Relaxed structures from a DFT study of interstitial Pd in PbTiO3 (P4mm)

They can include metastable forms and reference structures, such as a clean host or a free molecule. Learned potentials proposed many of the starting structures, and made any amorphous part.

A periodic cell (O69Pb23PdTi23, charge +1, atomic moments summing to 1 μB), relaxed in r2SCAN:
116
Lattice="-11.5269 3.8423 0 0 -11.5269 4.4826 -3.8423 7.6846 8.9651" pbc="T T T"
Pb -11.542 3.827 0.082
O -3.836 -1.921 1.646
O -9.6 0.016 1.663
O -5.762 0.017 1.65
O -1.929 -0.009 1.657
O -11.533 1.906 1.668
O -7.684 1.944 1.674
O -3.832 1.915 1.663
O -9.652 3.827 1.652
Ti -9.636 -1.88 2.066
Ti -5.731 -1.884 2.05
Ti -1.914 -1.92 2.117
Ti -9.607 1.934 2.123
Ti -5.76 1.934 2.12
Ti -1.919 1.919 2.119
Pb -7.684 -3.814 3.681
O -9.553 -5.714 3.847
O -5.812 -5.714 3.844
O -9.552 -1.961 3.836
O -5.81 -1.961 3.821
O -1.926 -5.753 3.883
O -1.928 -1.922 3.877
O -9.604 1.936 3.882
O -5.765 1.932 3.878
O -1.906 1.917 3.88
O -9.679 5.701 3.919
Pb -7.685 -7.683 4.564
Pb -3.817 -7.695 4.565
Pb -11.538 -3.835 4.563
Pb -3.831 -3.83 4.563
Pb -11.554 0.036 4.567
Pb -7.681 0.026 4.561
Pb -3.814 0.029 4.571
Pb -11.54 3.844 4.588
Pb -7.692 3.837 4.582
Pb -3.828 3.832 4.58
O -5.715 -7.699 6.134
O -1.888 -7.689 6.149
O -11.544 -5.812 6.131
O -3.823 -5.809 6.133
O -11.547 -1.861 6.128
O -3.827 -1.863 6.136
O -9.651 0.025 6.133
O -5.72 0.023 6.134
O -1.959 -3.828 6.154
O -11.541 1.927 6.175
O -7.686 1.906 6.16
O -3.833 1.934 6.168
O -9.612 3.837 6.189
O -5.764 3.836 6.17
O -13.444 3.857 6.179
O -11.531 5.762 6.194
O -7.69 5.75 6.194
O -13.437 7.684 6.169
O -7.685 -5.962 6.305
O -9.808 -3.836 6.297
O -5.564 -3.839 6.297
O -7.685 -1.721 6.29
Pd -7.686 -3.841 6.388
Ti -9.661 -5.809 6.648
Ti -5.712 -5.813 6.649
Ti -1.921 -5.759 6.598
Ti -9.658 -1.863 6.644
Ti -5.711 -1.866 6.649
Ti -1.927 -1.913 6.624
Ti -9.609 1.919 6.62
Ti -5.76 1.924 6.613
Ti -9.626 5.746 6.645
Ti -5.749 5.744 6.623
Ti -13.452 5.77 6.641
O -5.695 -5.826 8.402
O -13.448 -1.92 8.359
O -9.673 -1.854 8.397
O -5.702 -1.855 8.403
O -13.471 1.918 8.387
O -9.604 1.901 8.382
O -5.767 1.908 8.373
O -5.752 5.746 8.38
O -13.454 5.772 8.403
O -9.617 5.753 8.405
O -13.442 9.601 8.374
Pb -3.859 -3.865 9.045
Pb -11.541 -0.01 9.045
Pb -7.671 -0.016 9.041
Pb -3.851 0.01 9.049
Pb -11.531 3.841 8.982
Pb -7.669 3.839 9.036
Pb -3.861 3.865 9.041
Pb -11.529 7.717 9.037
Pb -7.661 7.709 9.042
Pb -11.535 -3.851 9.062
Pb -7.696 -3.852 9.236
O -11.534 -1.912 10.649
O -3.85 -1.917 10.647
O -13.458 -0.008 10.637
O -9.612 -0.004 10.643
O -11.53 1.941 10.627
O -7.681 1.919 10.627
O -3.851 1.934 10.636
O -13.43 3.844 10.629
O -9.625 3.841 10.616
O -5.775 3.842 10.63
O -11.529 5.751 10.615
O -3.839 -5.773 10.654
O -9.62 -3.845 10.676
O -5.757 -3.846 10.665
O -7.69 -1.912 10.664
O -5.76 0.005 10.653
Ti -13.478 1.893 11.045
Ti -9.578 1.895 11.041
Ti -13.449 -1.928 11.099
Ti -9.628 -1.91 11.107
Ti -5.757 -1.905 11.103
Ti -5.768 1.928 11.091
O -9.627 -1.909 12.862
O -5.759 -1.91 12.86

A periodic cell (O69Pb23PdTi23, charge +3, atomic moments summing to 0.9 μB), relaxed in r2SCAN:
116
Lattice="-11.5269 3.8423 0 0 -11.5269 4.4826 -3.8423 7.6846 8.9651" pbc="T T T"
O -3.856 -1.925 1.685
O -9.601 -0.005 1.68
O -5.758 0.001 1.67
O -7.68 1.915 1.684
O -3.851 1.931 1.681
O -1.994 -0.001 1.821
O -11.532 1.85 1.83
O -9.536 3.842 1.825
Pd -11.528 3.842 1.858
Ti -9.614 -1.925 2.136
Ti -5.784 -1.918 2.135
Ti -5.765 1.919 2.139
Ti -2.012 -2.002 2.204
Ti -9.528 1.836 2.198
Ti -2.005 1.999 2.198
O -9.66 -5.81 3.841
O -5.762 -5.777 3.903
O -1.916 -5.774 3.899
O -9.614 -1.936 3.895
O -5.783 -1.933 3.897
O -9.54 1.851 3.95
O -5.765 1.912 3.896
O -1.995 1.981 3.95
O -1.998 -1.991 3.956
O -9.544 5.836 3.95
Pb -7.667 -7.675 4.559
Pb -3.866 -7.651 4.578
Pb -11.528 -3.823 4.555
Pb -7.65 -3.814 4.587
Pb -3.861 -3.85 4.623
Pb -11.535 -0.018 4.594
Pb -7.669 -0.02 4.611
Pb -3.87 -0.014 4.6
Pb -7.691 3.816 4.575
Pb -3.857 3.83 4.59
Pb -11.539 3.832 4.777
O -5.771 -7.685 6.168
O -1.928 -7.679 6.173
O -7.672 -5.759 6.177
O -3.84 -5.771 6.196
O -9.598 -3.836 6.167
O -5.769 -3.848 6.203
O -1.922 -3.849 6.211
O -11.528 -1.936 6.178
O -7.687 -1.931 6.186
O -3.854 -1.927 6.219
O -9.612 -0.004 6.194
O -5.767 -0.008 6.2
O -11.532 1.927 6.173
O -7.684 1.92 6.193
O -3.851 1.918 6.193
O -13.447 3.838 6.172
O -9.617 3.844 6.159
O -5.767 3.829 6.169
O -11.533 5.755 6.16
O -7.693 5.767 6.176
O -13.448 7.679 6.175
O -11.527 -5.694 6.308
Ti -1.91 -5.76 6.647
Ti -9.609 -1.909 6.634
Ti -1.944 -1.939 6.643
Ti -9.588 1.904 6.622
Ti -5.768 1.912 6.64
Ti -5.795 5.729 6.564
Ti -13.477 5.777 6.626
Ti -9.596 5.793 6.612
Ti -5.749 -5.772 6.651
Ti -9.52 -5.679 6.68
Ti -5.776 -1.921 6.664
O -5.704 5.814 8.331
O -13.505 9.666 8.335
O -5.763 -5.776 8.413
O -13.443 -1.933 8.409
O -9.607 -1.929 8.393
O -5.778 -1.922 8.426
O -13.45 1.915 8.405
O -9.594 1.923 8.384
O -5.759 1.937 8.4
O -13.464 5.781 8.384
O -9.609 5.788 8.374
Pb -3.837 -3.831 8.975
Pb -3.844 0.034 9.039
Pb -3.848 3.836 9.037
Pb -7.704 7.683 9.037
Pb -11.511 -3.842 9.054
Pb -7.687 -3.82 9.071
Pb -11.503 0.008 9.054
Pb -7.708 0.028 9.057
Pb -7.71 3.824 9.059
Pb -11.507 3.862 9.055
Pb -11.505 7.667 9.052
O -11.518 -1.91 10.647
O -3.841 -1.94 10.642
O -13.48 0.004 10.648
O -5.761 0.018 10.636
O -11.515 1.926 10.637
O -7.685 1.931 10.649
O -3.844 1.935 10.648
O -9.609 3.847 10.639
O -5.774 3.841 10.648
O -13.451 3.857 10.626
O -11.532 5.771 10.637
O -3.841 -5.736 10.651
O -9.609 -3.83 10.668
O -5.73 -3.839 10.656
O -7.694 -1.911 10.653
O -9.606 0.01 10.651
Ti -5.794 -1.872 11.041
Ti -13.41 1.963 11.038
Ti -13.411 -1.949 11.05
Ti -9.606 -1.905 11.108
Ti -9.596 1.928 11.105
Ti -5.761 1.922 11.104
Pb -3.848 -3.831 12.56
O -5.704 -1.965 12.809
O -9.607 -1.908 12.871

A periodic cell (O36Pb12PdTi12), relaxed in r2SCAN:
61
Lattice="7.6846 -3.8423 4.4826 3.8423 7.6846 -4.4826 -3.8423 7.6846 4.4826" pbc="T T T"
Pb 3.844 7.687 -4.376
O 3.869 5.78 -2.763
Ti 5.818 5.765 -2.375
Ti 1.966 5.775 -2.275
O 2.002 1.917 -0.573
O 5.897 5.767 -0.612
O 1.918 5.751 -0.522
O 1.931 9.622 -0.537
Pb 3.866 3.786 0.025
Pb 3.874 7.723 0.046
Pb -0.007 3.813 0.059
Pb 7.689 3.981 0.142
Pb 7.685 7.554 0.13
Pb -0.039 7.711 0.074
Pb -0.031 11.53 0.116
O 3.867 5.761 1.368
O 1.937 3.818 1.616
O -0.021 5.74 1.559
O 1.919 7.693 1.605
O -0.003 9.614 1.638
O 1.943 -0.004 1.664
O 5.78 0.013 1.669
O 0.007 1.907 1.68
O 3.855 1.939 1.731
O 5.735 3.845 1.717
O 9.63 3.858 1.726
O 7.677 5.757 1.722
O 5.742 7.684 1.7
O 3.854 9.571 1.741
O 1.928 11.536 1.667
O 7.693 2.004 1.799
Ti 1.941 5.76 1.949
Ti 1.904 9.627 2.049
Ti 1.926 1.9 2.077
Ti 5.762 1.892 2.145
Ti 5.686 5.768 2.132
Ti 5.774 9.642 2.135
Ti 9.622 5.77 2.188
O 1.587 5.761 3.731
O 1.898 9.611 3.837
O 5.666 -1.933 3.93
O 5.775 1.835 3.914
O 1.93 1.906 3.863
O -1.808 5.76 3.92
O 5.785 5.789 3.918
O 5.819 9.689 3.908
Pd 3.62 5.788 4.033
Pb 3.882 8.287 4.438
Pb 3.89 3.286 4.462
Pb 0.045 3.894 4.534
Pb 0.04 7.657 4.514
O 1.937 3.829 6.146
O 0.032 5.756 6.131
O 5.787 -0.026 6.198
O 5.767 3.815 6.175
O 5.768 7.729 6.192
O 3.861 1.837 6.266
O 3.844 5.755 6.481
Ti 5.825 1.905 6.643
Ti 1.964 5.77 6.643
Ti 5.717 5.76 6.63

A periodic cell (O36Pb12PdTi12), relaxed in r2SCAN with forces of up to 0.17 eV/Å left:
61
Lattice="7.6846 -3.8423 4.4826 3.8423 7.6846 -4.4826 -3.8423 7.6846 4.4826" pbc="T T T"
Pb 3.842 7.627 -4.336
O 3.843 5.818 -2.515
Ti 5.724 5.737 -2.196
Ti 1.922 5.781 -2.096
O 1.919 1.824 -0.568
O 1.944 9.563 -0.579
O 5.792 5.703 -0.44
O 1.914 5.776 -0.3
Pb 0.416 11.382 -0.087
Pb -0.01 3.778 0.103
Pb 7.677 7.636 0.12
Pb -0.068 7.712 0.096
Pb 3.828 7.668 0.127
Pb 3.845 3.781 0.159
Pb 7.676 3.782 0.175
O -0.05 5.742 1.642
O 5.765 7.685 1.648
O 0.011 1.9 1.727
O 1.887 3.802 1.714
O 7.688 5.736 1.743
O 3.817 5.775 1.749
O 1.906 7.709 1.735
O -0.008 9.63 1.662
O 3.807 9.618 1.659
O 1.915 11.537 1.726
O 1.947 -0.016 1.839
O 5.719 -0.015 1.76
O 3.804 1.908 1.755
O 5.681 3.825 1.776
O 9.605 3.815 1.762
Ti 5.734 9.682 1.911
O 7.655 2.004 1.97
Ti 1.856 5.729 1.993
Ti 9.631 5.714 2.125
Ti 5.749 5.757 2.145
Ti 1.915 1.897 2.239
Ti 5.782 1.913 2.25
Ti 1.896 9.604 2.157
O 5.785 10.289 3.581
O -1.961 5.769 3.848
O 1.796 5.76 3.794
O 5.785 -2.042 3.946
O 5.775 5.745 3.908
O 1.894 9.565 3.931
O 1.896 1.937 4.009
O 5.719 1.899 4.01
Pb 3.32 7.477 4.379
Pb 3.882 3.886 4.513
Pb 0.026 3.955 4.529
Pd 5.699 8.531 4.555
Pb -0.147 7.691 4.661
O 1.908 3.932 5.913
O 3.835 1.924 6.089
O 5.749 3.852 6.146
O 5.734 -0.031 6.196
O -0.019 5.738 6.226
O 3.812 5.761 6.153
Ti 5.726 1.948 6.545
O 5.721 7.705 6.541
Ti 5.739 5.807 6.638
Ti 1.895 5.726 6.665

A periodic cell (O36Pb12PdTi12, charge +1, atomic moments summing to 1 μB), relaxed in r2SCAN with forces of up to 0.11 eV/Å left:
61
Lattice="7.6846 -3.8423 4.4826 3.8423 7.6846 -4.4826 -3.8423 7.6846 4.4826" pbc="T T T"
O 3.828 5.779 -2.729
Ti 5.781 5.811 -2.282
Ti 1.921 5.746 -2.236
O 1.961 2.096 -0.758
O 1.961 5.681 -0.485
O 5.797 5.715 -0.52
O 1.945 9.739 -0.534
Pb 0.073 7.73 0.039
Pb 0.073 11.649 0.032
Pb 0.09 3.746 0.066
Pb 3.851 3.81 0.15
Pb 7.632 7.641 0.066
Pb 3.862 7.706 0.106
Pb 7.564 3.85 0.163
Pb 11.105 3.821 0.208
O 0.027 5.763 1.585
O 1.917 7.722 1.648
O 0.027 9.662 1.588
O -0.009 1.913 1.732
O 1.934 3.823 1.715
O 3.854 5.776 1.704
O 7.673 5.793 1.74
O 5.749 7.702 1.675
O 3.846 9.637 1.655
O 1.944 11.592 1.664
O 5.856 0.017 1.819
O 3.891 1.915 1.782
O 7.688 1.937 1.775
O 5.778 3.857 1.819
O 1.932 0.008 1.879
O 9.538 3.851 1.856
Ti 1.921 5.777 2.066
Ti 5.765 9.638 2.059
Ti 1.936 9.667 2.064
Ti 1.927 1.888 2.214
Ti 5.755 5.807 2.192
Ti 9.597 5.816 2.195
Ti 5.796 1.952 2.292
Pd -1.907 7.683 3.637
O -1.899 5.593 3.684
O 1.904 5.844 3.846
O 1.935 9.636 3.85
O 5.763 9.674 3.841
O 5.781 -2.019 3.945
O 1.909 1.941 3.972
O 5.783 1.892 4.043
O 5.746 5.893 3.956
Pb -0.016 3.935 4.533
Pb 3.791 3.891 4.504
Pb 3.915 7.768 4.541
Pb 0.46 7.731 4.662
O 5.788 3.876 5.913
O 5.763 -0.036 6.072
O 3.834 1.927 6.073
O 1.957 3.872 6.149
O 3.844 5.784 6.096
O 5.748 7.756 6.1
O 0.043 5.798 6.202
Ti 5.778 1.858 6.339
Ti 5.789 5.86 6.392
Ti 1.951 5.733 6.662

A periodic cell (O36Pb12PdTi12, charge +1, atomic moments summing to 1 μB), relaxed in r2SCAN with forces of up to 0.43 eV/Å left:
61
Lattice="7.6846 -3.8423 4.4826 3.8423 7.6846 -4.4826 -3.8423 7.6846 4.4826" pbc="T T T"
O 3.828 5.716 -2.781
Ti 5.755 5.818 -2.454
Ti 1.916 9.591 -2.151
Pd 5.748 3.796 -0.672
O 1.821 1.909 -0.593
O 5.777 5.924 -0.643
O 1.841 5.666 -0.525
O 1.895 9.566 -0.395
Pb 0.084 0.039 0.13
Pb 8.267 3.872 0.074
Pb -0.069 7.603 0.1
Pb 3.857 7.566 0.121
Pb -0.073 11.524 0.101
Pb 3.871 11.514 0.132
Pb -0.168 3.816 0.197
Pb 3.282 3.798 0.184
Pb 7.684 7.614 0.156
O 5.744 3.811 1.647
O 1.917 11.503 1.611
O 1.869 0.025 1.7
O 5.766 0.033 1.667
O 7.713 1.922 1.668
O 7.728 5.707 1.747
O 1.882 7.607 1.666
O 5.761 7.609 1.724
O 3.834 9.543 1.678
O -0.047 9.562 1.684
O -0.029 1.902 1.815
O 3.78 1.909 1.77
O 3.784 5.707 1.76
O -0.056 5.766 1.8
O 1.787 3.816 1.93
O 9.692 3.822 1.871
Ti 1.897 9.493 1.978
Ti 5.767 1.94 2.134
Ti 5.767 9.555 2.094
Ti 9.584 1.872 2.191
Ti 5.758 5.68 2.156
Ti 1.89 1.882 2.303
Ti 1.875 5.762 2.262
O 5.825 -1.873 3.838
O 1.901 9.363 3.795
O 5.801 1.928 3.893
O 5.761 5.647 3.911
O 5.783 9.576 3.874
O -1.984 5.811 4.021
O 1.895 5.838 4.019
O 1.919 1.815 4.059
Pb 3.834 7.722 4.537
Pb 3.86 3.802 4.599
Pb 0.016 7.739 4.576
O 3.828 5.751 6.111
O 3.839 1.884 6.194
O 1.887 3.826 6.199
O 5.705 3.811 6.207
O -0.008 5.774 6.155
O 5.762 7.659 6.194
O 5.747 -0.019 6.325
Ti 1.934 5.793 6.533
Ti 5.722 5.739 6.594
Ti 5.732 1.916 6.739

A periodic cell (O36Pb12PdTi12, charge +2), relaxed in r2SCAN:
61
Lattice="7.6846 -3.8423 4.4826 3.8423 7.6846 -4.4826 -3.8423 7.6846 4.4826" pbc="T T T"
Pb 3.812 7.697 -4.421
O 3.844 5.753 -2.819
Ti 5.809 5.802 -2.413
Pb 3.841 3.881 -0.86
O 1.96 5.735 -0.653
O 1.985 1.983 -0.626
O 5.732 5.749 -0.641
O 1.958 9.572 -0.553
Pb 0.02 11.54 0.027
Pb 0.006 3.84 0.083
Pb 7.655 3.876 0.061
Pb -0.012 7.678 0.089
Pb 3.857 7.656 0.078
Pb 7.708 7.695 0.127
Pb 3.858 11.52 0.102
O 1.904 0.012 1.661
O 5.774 0.004 1.703
O -0.006 1.901 1.694
O 7.674 1.922 1.67
O 9.596 3.865 1.653
O 0.001 5.759 1.713
O 7.688 5.772 1.726
O 1.905 7.672 1.698
O 0.013 9.625 1.676
O 3.854 9.585 1.709
O 1.909 11.528 1.691
O 3.843 1.84 1.836
O 1.844 3.84 1.842
O 5.836 3.848 1.83
O 3.845 5.829 1.838
O 5.764 7.684 1.751
Pd 3.84 3.835 1.864
Ti 9.578 1.971 2.06
Ti 1.963 9.579 2.093
Ti 1.844 1.849 2.202
Ti 5.831 1.848 2.205
Ti 1.848 5.825 2.219
Ti 5.836 5.836 2.238
Ti 9.613 5.766 2.167
Ti 5.745 9.601 2.195
O 5.751 -1.885 3.922
O 1.879 9.645 3.859
O 1.847 1.834 3.954
O 5.842 1.837 3.96
O -1.873 5.769 3.95
O 1.85 5.833 3.969
O 5.817 5.802 3.994
O 5.739 9.622 3.958
Pb 0.007 7.731 4.535
Pb 3.843 7.666 4.57
Pb 3.822 3.811 4.774
O 5.774 -0.007 6.221
O 3.843 1.905 6.247
O 1.904 3.839 6.235
O 5.775 3.826 6.202
O 0.01 5.78 6.179
O 3.833 5.768 6.196
O 5.785 7.695 6.157
Ti 1.902 5.778 6.644
Ti 5.754 5.75 6.573
Ti 5.779 1.896 6.672

A periodic cell (O36Pb12PdTi12, charge +4), relaxed in HSE06 with forces of up to 0.11 eV/Å left:
61
Lattice="7.6846 -3.8423 4.4826 3.8423 7.6846 -4.4826 -3.8423 7.6846 4.4826" pbc="T T T"
O 3.823 5.749 -2.885
Ti 5.757 5.64 -2.571
O 5.748 5.699 -0.734
O 1.973 5.959 -0.636
Pd 5.757 7.68 -0.637
O 1.976 9.352 -0.612
O 1.88 1.959 -0.455
Pb 11.464 3.841 0.06
Pb 0.058 3.912 0.104
Pb 3.882 3.926 0.067
Pb 7.669 3.869 0.068
Pb 3.893 11.435 0.102
Pb 3.342 7.663 0.236
O 5.778 7.675 1.368
O 5.732 0.009 1.641
O 0.001 1.922 1.621
O 3.833 1.959 1.609
O 9.616 3.839 1.575
O 3.795 5.849 1.646
O 7.741 5.807 1.621
O 3.796 9.506 1.646
O 7.685 1.94 1.681
O 1.913 3.893 1.694
O 5.758 3.885 1.651
O 1.823 7.68 1.748
O 1.916 11.477 1.683
O 1.925 0.005 1.834
O -0.028 5.778 1.798
O -0.052 9.598 1.771
Ti 1.94 2.034 1.954
Ti 5.762 1.925 2.057
Ti 9.603 1.935 2.096
Ti 9.648 5.673 2.125
Ti 5.781 5.761 2.052
Ti 5.767 9.582 2.086
Ti 1.851 9.627 2.219
Ti 1.875 5.74 2.25
Ti -1.899 5.815 2.321
Ti -1.955 9.635 2.287
O 5.708 -1.758 3.841
O 5.715 1.82 3.816
O 1.93 1.983 3.778
O 5.79 5.857 3.764
O 5.769 9.448 3.794
O 1.905 9.649 3.934
O 1.935 5.713 3.963
O -1.936 5.785 4.055
Pb 7.577 7.625 4.575
Pb 0.066 7.692 4.581
Pb 3.877 7.667 4.604
Pb 4.362 0.044 4.672
Pb 3.857 3.835 4.662
Pb 7.514 3.858 4.664
O -0.006 5.724 6.103
O 5.831 0.004 6.23
O 3.895 1.854 6.173
O 1.917 3.793 6.2
O 3.838 5.758 6.227
O 5.745 7.687 6.24
O 5.726 3.845 6.314
Ti 1.906 5.79 6.572

A periodic cell (O36Pb12PdTi12, charge +3, net moment 1 μB), relaxed in HSE06 with forces of up to 0.14 eV/Å left:
61
Lattice="7.6846 -3.8423 4.4826 3.8423 7.6846 -4.4826 -3.8423 7.6846 4.4826" pbc="T T T"
O 3.838 5.713 -2.604
Pd 3.841 7.683 -2.531
Ti 5.849 5.678 -2.26
O 1.841 1.857 -0.641
O 1.829 5.663 -0.519
O 5.866 5.651 -0.543
O 1.818 9.699 -0.521
Pb 0.01 3.798 0.135
Pb 3.872 3.848 0.134
Pb 7.693 3.822 0.127
Pb -0.002 7.684 0.115
Pb 7.69 7.682 0.099
Pb 3.838 11.523 0.09
Pb -0.017 11.575 0.105
Pb 3.837 7.654 0.323
O 3.847 5.781 1.648
O 1.956 7.683 1.639
O 5.74 7.671 1.623
O 3.84 9.58 1.595
O 5.767 0.018 1.667
O 3.851 1.915 1.729
O 7.681 1.911 1.71
O 5.759 3.83 1.726
O 0.006 5.767 1.729
O 7.685 5.766 1.711
O -0.002 9.598 1.713
O 1.94 11.53 1.693
O 1.94 3.843 1.762
O 1.968 0.002 1.884
O 0.003 1.967 1.895
O 9.556 3.839 1.891
Ti 5.764 9.606 2.04
Ti 1.889 9.623 2.122
Ti 9.514 1.832 2.249
Ti 5.774 1.914 2.192
Ti 5.788 5.728 2.151
Ti 1.891 5.759 2.159
Ti 9.518 5.844 2.248
Ti 2.017 2 2.263
O 5.836 -1.969 3.818
O -2.002 5.842 3.84
O 1.948 9.605 3.842
O 5.834 9.676 3.774
O 5.794 1.886 3.915
O 1.934 5.823 3.882
O 5.787 5.782 3.873
O 2.01 1.978 3.982
Pb 3.87 3.883 4.514
Pb -0.024 7.713 4.587
Pb 3.804 7.694 4.576
O 5.751 -0.003 6.203
O 3.849 1.949 6.164
O 5.716 3.847 6.18
O 1.953 3.858 6.159
O 3.842 5.734 6.162
O -0.001 5.77 6.159
O 5.751 7.689 6.182
Ti 5.797 1.907 6.595
Ti 1.901 5.816 6.57
Ti 5.793 5.793 6.596
Pb 3.82 3.848 8.129

A periodic cell (O36Pb12PdTi12, charge +2), relaxed in HSE06 with forces of up to 0.11 eV/Å left:
61
Lattice="7.6846 -3.8423 4.4826 3.8423 7.6846 -4.4826 -3.8423 7.6846 4.4826" pbc="T T T"
O 3.842 5.7 -2.64
Pd 3.841 7.679 -2.621
Ti 5.833 5.687 -2.272
O 1.881 1.898 -0.673
O 1.84 5.669 -0.556
O 5.851 5.672 -0.555
O 1.843 9.682 -0.541
Pb 0.015 3.816 0.123
Pb 7.69 3.841 0.126
Pb 0.018 7.679 0.136
Pb 7.67 7.679 0.121
Pb 3.845 11.508 0.118
Pb 0.006 11.572 0.095
Pb 3.864 3.857 0.161
Pb 3.822 7.653 0.318
O 5.756 0.02 1.648
O 3.845 1.929 1.723
O 7.679 1.9 1.694
O 5.775 3.836 1.732
O 0.008 5.743 1.71
O 7.685 5.761 1.712
O 1.906 7.682 1.747
O 5.775 7.669 1.712
O 0.008 9.623 1.694
O 3.833 9.609 1.707
O 1.933 11.532 1.699
O 1.978 0.004 1.834
O 0.001 1.971 1.847
O 1.923 3.841 1.751
O 3.842 5.75 1.758
O 9.545 3.84 1.85
Ti 5.75 9.59 2.093
Ti 9.527 1.849 2.213
Ti 5.772 1.923 2.173
Ti 1.996 1.993 2.244
Ti 5.779 5.74 2.193
Ti 1.902 5.76 2.203
Ti 9.529 5.829 2.229
Ti 1.902 9.621 2.167
O 5.812 -1.956 3.795
O -1.97 5.809 3.827
O 5.832 9.672 3.819
O 5.8 1.885 3.896
O 1.895 5.778 3.926
O 5.812 5.769 3.915
O 1.909 9.641 3.889
O 1.982 1.965 3.962
Pb 3.863 3.854 4.521
Pb -0.028 7.717 4.585
Pb 3.814 7.697 4.577
O 1.951 3.852 6.149
O 3.845 5.747 6.14
O 5.747 7.696 6.146
O 5.746 -0.011 6.181
O 3.853 1.948 6.152
O 5.745 3.845 6.167
O -0.009 5.762 6.151
Ti 1.892 5.813 6.548
Ti 5.803 1.894 6.584
Ti 5.811 5.805 6.56
Pb 3.84 3.881 8.088

A periodic cell (O36Pb12PdTi12, charge +1, net moment 1 μB), relaxed in HSE06:
61
Lattice="7.6846 -3.8423 4.4826 3.8423 7.6846 -4.4826 -3.8423 7.6846 4.4826" pbc="T T T"
Pb 3.802 7.684 -4.389
O 3.818 5.728 -2.843
Ti 5.78 5.794 -2.418
Pb 3.825 3.884 -0.784
O 1.991 1.986 -0.659
O 1.949 5.7 -0.696
O 5.693 5.73 -0.682
O 1.938 9.586 -0.619
Pb 0.004 11.522 0.038
Pb -0.017 3.841 0.118
Pb 7.651 3.864 0.104
Pb -0.028 7.672 0.099
Pb 3.842 7.672 0.119
Pb 7.692 7.703 0.133
Pb 3.85 11.513 0.114
O 1.851 -0.016 1.634
O 7.675 1.866 1.628
O 9.557 3.838 1.643
O 5.795 -0.023 1.663
O -0.037 1.853 1.652
O -0.023 5.801 1.673
O 7.689 5.811 1.674
O 1.86 7.69 1.671
O 5.785 7.697 1.697
O -0.009 9.633 1.651
O 3.832 9.576 1.7
O 1.89 11.522 1.666
O 3.826 1.716 1.836
O 1.713 3.834 1.835
O 5.939 3.842 1.812
O 3.828 5.932 1.827
Pd 3.827 3.823 1.936
Ti 9.554 1.941 2.051
Ti 9.598 5.762 2.139
Ti 1.93 9.574 2.093
Ti 1.85 1.871 2.175
Ti 5.792 1.864 2.17
Ti 1.861 5.8 2.191
Ti 5.802 5.805 2.195
Ti 5.739 9.587 2.175
O 1.84 9.65 3.824
O 5.738 -1.892 3.868
O 1.821 1.84 3.89
O 5.839 1.843 3.885
O -1.884 5.753 3.894
O 1.838 5.815 3.905
O 5.814 5.805 3.911
O 5.737 9.591 3.897
Pb 3.827 7.649 4.579
Pb -0.006 7.707 4.581
Pb 3.814 3.814 4.781
O 5.775 7.67 6.129
O 5.786 0.003 6.189
O 3.842 1.915 6.207
O 1.894 3.831 6.195
O 5.76 3.836 6.174
O 3.83 5.747 6.176
O -0.011 5.779 6.169
Ti 5.746 5.748 6.576
Ti 1.892 5.779 6.631
Ti 5.781 1.902 6.654

A periodic cell (O36Pb12PdTi12), relaxed in HSE06 with forces of up to 0.10 eV/Å left:
61
Lattice="7.6846 -3.8423 4.4826 3.8423 7.6846 -4.4826 -3.8423 7.6846 4.4826" pbc="T T T"
O 3.819 5.772 -2.866
Ti 5.753 5.788 -2.496
O 5.755 5.568 -0.746
O 1.872 5.725 -0.705
O 1.866 2.049 -0.629
O 1.887 9.561 -0.583
Pd 5.769 7.643 -0.497
Pb 11.471 3.881 0.038
Pb 0.143 3.868 0.133
Pb 3.86 3.919 0.109
Pb 7.657 3.934 0.056
Pb 3.293 7.644 0.139
Pb 3.852 11.439 0.139
Pb -0.006 11.498 0.097
Pb -0.15 7.67 0.19
O 1.916 0.017 1.359
O 5.753 0.014 1.647
O 3.838 1.927 1.631
O 7.679 1.935 1.583
O 5.765 3.88 1.625
O 1.894 11.505 1.632
O -0.005 1.897 1.659
O 1.891 3.856 1.671
O 9.615 3.857 1.694
O 3.793 5.754 1.744
O 7.711 5.781 1.664
O -0.028 9.628 1.723
O 3.797 9.588 1.727
O -0.008 5.749 1.765
O 1.824 7.676 1.898
Ti 9.585 1.933 2.034
Ti 5.786 1.979 2.017
O 5.73 7.673 2.013
Ti 1.918 1.885 2.057
Ti 9.591 5.74 2.166
Ti 5.776 5.806 2.184
Ti 5.762 9.538 2.197
Ti 1.895 9.659 2.21
Ti 1.902 5.721 2.269
Ti -1.921 5.756 2.258
O 5.769 -1.922 3.778
O 5.818 2.008 3.766
O 1.937 2.059 3.805
O 5.812 5.642 3.906
O 1.908 9.723 3.934
O 5.758 9.66 3.92
O -1.938 5.713 3.968
O 1.928 5.666 3.989
Pb 4.448 0.036 4.446
Pb 0.027 7.71 4.545
Pb 3.818 3.766 4.628
Pb 3.854 7.69 4.563
O -0.005 5.772 6.106
O 3.842 5.752 6.122
O 5.727 7.69 6.089
O 3.874 1.901 6.213
O 1.911 3.813 6.162
O 5.835 -0.01 6.288
O 5.77 3.834 6.258
Ti 1.927 5.739 6.512
Ti 5.742 5.794 6.617
